Simulation summary

PBE force theorem predicts that CaYMnGe2 (Cmcm) (transition: Néel) has a force-theorem Weiss temperature of -843 K.
DFT (r2SCAN) gives TlPO4 (Cmcm) a V/N of 13 A^3/atom. In experiments on it, the volume is 12.73 Å³/atom (diffraction).